{"formula": "NbSn4S8Se2", "sg": "P-3m1", "case": "Br substituting for Se, 1 in 6", "xc": "vdW-DF2", "remark": "doubtful: it includes the strain energy of another functional's geometry", "substitutional energy [eV]": -0.83}
{"formula": "Cu5Si2S7", "sg": "C2", "case": "neutral S interstitial, 28-atom cell", "xc": "r2SCAN", "DOS within ~0.4 eV of EF [states/eV per atom]": 0.379}
{"formula": "Rh2Ni2AsP", "sg": "P4mm", "xc": "r2SCAN", "DOS within ~0.4 eV of EF [states/eV per atom]": 0.211, "Hill shear modulus [GPa]": 80.59, "VRH-averaged elastic modulus E [GPa]": 215.4, "C11 [GPa]": 288.7, "C12 [GPa]": 169.1, "C13 [GPa]": 169.3}
{"formula": "CsNaPH (11-20)", "sg": "P3m1", "case": "20.3 Å thick layer", "xc": "optB86b-vdW", "E_vac − E_CBM [eV]": 2.27}
{"formula": "MgVO3", "sg": "Cmcm", "xc": "r2SCAN", "V/N [Å³ per atom]": 13.9, "experimental value": "MgVO3 (Cmmm): volume 13.88 Å³/atom (diffraction)"}
{"formula": "InAl3As3Sb (11-20)", "sg": "R3m", "case": "6.3 Å thick layer", "xc": "HSE06", "ionization potential (IP) [eV]": 5.53}
{"formula": "InAuCuBi", "sg": "P3m1", "case": "(11-20) surface, 8.7 Å film", "xc": "PBEsol", "theoretical bandgap [eV]": 0.00}
{"formula": "GaAs (100)", "sg": "P42/mnm", "case": "6.9 Å thick layer", "xc": "LDA", "remark": "doubtful: it includes the strain energy of another functional's geometry", "surface energy γ [J/m²]": 0.54, "experimental value": "GaAs (zinc-blende, F-43m): surface energy 0.86 J/m² ((110) face)"}